| Formula | Space group | Case | Method | Remark | Result | experiment |
|---|---|---|---|---|---|---|
| CoSiV | F-43m | - | PET-OMat-S (machine-learned potential) | - | energy of formation -0.54 eV per atom | - |
| PbSSeZn | R3m | - | LDA | doubtful: it includes the strain energy of another functional's geometry | energy of formation -0.43 eV per atom | - |
| CN8Si5 | I-4 | - | PBEsol | doubtful | hole mass (harmonic mean over directions) 1.415 m_e | - |
| Bi3SeTe2 | P3m1 | (0001)-plane biaxial strain: -1.6% | PBE+D3(BJ) | - | calculated smallest direct gap 0.294 eV | - |
| Mo3ReS8 | P-6m2 | -1% biaxial strain in the (0001) plane | PBE+D3(BJ) | - | lattice constant a 3.114 Å; lattice constant c 24.11 Å; density 5.990 g/cm³; mean distance to the nearest neighbour 2.394 Å; shortest distance from S to its first shell of neighbours 2.392 Å; longest distance from S to its first shell of neighbours 2.399 Å | - |
| PdPt2Te3 | Cmc21 | (001)-plane biaxial strain: +2% | r²SCAN | - | density of states within about 0.4 eV of the Fermi level 0.554 states/eV per atom | - |
| AgAlTe2 | R-3m | - | PET-MAD-S 1.6 (machine-learned potential) | - | bulk modulus 58 GPa | - |
| CuF4LiNi | Imma | - | PBE+U | - | volume 11.7 Å³ per atom | - |
| HfSSe | P3m1 | uniaxial strain ∥ [0001]: +4.5% | optB88-vdW | - | volume 25.0 Å³ per atom | - |
| TaNb3O8 | Cmmm | +2% biaxial strain in the (001) plane | PBEsol | - | density of states within about 0.4 eV of the Fermi level 0.435 states/eV per atom; mean in-plane stress, positive in tension 8.445 GPa | - |
| Si2CN4 | Aea2 | - | HSE06@PBE | - | calculated band gap 5.75 eV | - |
| Hf3N6Nb2W | Cmmm | under 5 GPa pressure | PBEsol | - | longest distance from N to its first shell of neighbours 2.214 Å; change in volume -1.510 % | - |
| BiFeMnO6Sr | R3 | -4.5% strain along [0001], no Poisson relaxation | PBE | - | net moment 0.80 μB per atom | - |
| Ba3Sn2 | P43212 | - | HSE06 | - | calculated band gap 0.94 eV | - |
| As2GeZn | R3m | - | r²SCAN | - | density of states within about 0.2 eV of the Fermi level 0.122 states/eV per atom | - |
| FePt | Pm-3m | - | rSCAN | not the ground state | net moment 1.81 μB per atom | FePt (P4/mmm): net moment = 1.7 μB/atom |
| Al2GaK | F-43m | - | PBEsol | - | density 3.174 g/cm³; mean distance to the nearest neighbour 3.024 Å; lattice constant a 6.984 Å; mean distance from the Al site to its 8 nearest neighbours 3.024 Å | - |
| KBBF (BBe2F2KO3) | R32 | - | PBE | without LO-TO splitting | top optical phonon 1273 cm⁻¹ | - |
| AlNi6Pd | P4/mmm | - | PBEsol | - | volume 11.2 Å³ per atom | - |
| InO3W | Pm-3m | R3c symmetry prior to optimization | LAK | doubtful: it includes the strain energy of another functional's geometry | energy relative to the Pm-3m structure -0.02 meV/atom | - |
| Na2GeO3 | Cmc21 | at 5 GPa | HSE06@PBE | - | calculated band gap 5.18 eV | - |
| wurtzite AlSb | - | (10-10)-plane biaxial strain: -2% | PBE | - | calculated band gap 0.74 eV | unstrained AlSb (zincblende, F-43m): band gap = 1.58 eV (300 K) |
| Cd2GeLi | F-43m | - | r2SCAN+D3(BJ) | - | density of states within about 0.2 eV of the Fermi level 0.347 states/eV per atom; mean Fermi velocity 10.04 10⁵ m/s | - |
| Cd2SSe | P3m1 | (0001)-plane biaxial strain: -4.5% | PBEsol | - | strain normal to the (0001) plane 4.151 % | - |
| HfNbO6Sr2 | P4/mmm | - | PBE | - | volume 13.8 Å³ per atom | - |
| O8TiV3 | P2/m | (001)-plane biaxial strain: -0.75% | PBEsol | - | density of states within about 0.4 eV of the Fermi level 0.448 states/eV per atom; spin polarisation near the Fermi level 76.12 %; largest spin moment on one atom 1.125 μB; energy relative to the unstrained cell 1.153 meV/atom; mean in-plane stress, positive in tension -2.305 GPa | - |
| Ce2LuO6Y | Pm | - | r²SCAN | - | net moment 0.20 μB per atom | - |
| ScGaAl2N4 | P-42m | - | PBEsol | - | mean electron mass 0.31 electron masses | - |
| CHf2N4Ti3 | C2/m | - | PET-OMat-S (machine-learned potential) | - | shear modulus (Hill average) 150.3 GPa; Young's modulus (Hill average) 375.7 GPa; Poisson's ratio (Hill average) 0.250; longitudinal speed of sound in a polycrystal 7.146 km/s; transverse speed of sound in a polycrystal 4.127 km/s; elastic Debye temperature 619.0 K | - |
| AgCu3Ni2Sn2 | Pmm2 | +0.75% uniaxial strain along [100] | r²SCAN | - | longest distance from Ag to its first shell of neighbours 2.855 Å; mean transverse strain -0.295 % | - |
| Cd6SeTe5 | Cmmm | - | r²SCAN | - | energy of formation -0.42 eV per atom | - |
| SnSe | Cmcm | - | optB88-vdW | doubtful | hole mass (harmonic mean over directions) 0.145 m_e | SnSe (orthorhombic, Pnma): hole mass = 0.15 m_e (density-of-states) |